Calculated properties

[DFT (PBEsol)] CaCu5-type Co5La [No. 191]: near-Fermi-level density of states (DOS, window half-width ≈ 0.2 eV) = 1.587 states/eV per atom, electron spin polarization in an energy window around EF = -79.01 %, maximum atom-resolved spin moment = 1.439 μ_B; vs observed: ordered moment = 1.76 μB (for Co, 293 K, time-of-flight neutron powder diffraction)
[DFT (PBE)] orthorhombic Ru2Cl3Br3 [No. 38]: near-Fermi-level density of states (DOS, window half-width ≈ 0.2 eV) = 0.774 states/eV per atom
[DFT (r2SCAN)] trigonal B2NSb [No. 156]: near-Fermi-level density of states (DOS, window half-width ≈ 0.2 eV) = 0.214 states/eV per atom, mean Fermi velocity ⟨vF⟩ = 4.479 10⁵ m/s
[r²SCAN+rVV10] rhombohedral In2TeS [No. 166]: near-Fermi-level density of states (DOS, window half-width ≈ 0.2 eV) = 0.498 states/eV per atom, mean Fermi velocity ⟨vF⟩ = 6.793 10⁵ m/s
[DFT (PBE)] HfNb4C2N3 [R3m]: near-Fermi-level density of states (DOS, window half-width ≈ 0.2 eV) = 0.329 states/eV per atom
[MS2] orthorhombic MoW2Nb [No. 35], -1% biaxial strain in the (010) plane: near-Fermi-level density of states (DOS, window half-width ≈ 0.2 eV) = 0.401 states/eV per atom, mean Fermi velocity ⟨vF⟩ = 7.570 10⁵ m/s
[RPBE] trigonal PdReAs [No. 157]: near-Fermi-level density of states (DOS, window half-width ≈ 0.2 eV) = 0.863 states/eV per atom
[vdW-DF-C09] hexagonal ZrHfN2 [No. 187]: near-Fermi-level density of states (DOS, window half-width ≈ 0.2 eV) = 0.279 states/eV per atom